ordered Ga₀.₅Al₁.₅O₃ [No. 146] by HSE06 => calculated E_gap 6.7 eV [experimental value: Ga0.5Al1.5O3 (alloy, R-3c): band gap = 7.88 eV (film, XPS energy-loss onset)]
SiGe5N8 [Pm], +1.5% biaxial strain in the (001) plane by LDA => longest N–neighbour distance in the first coordination sphere 1.876 Å, out-of-plane strain normal to (001) -1.289 %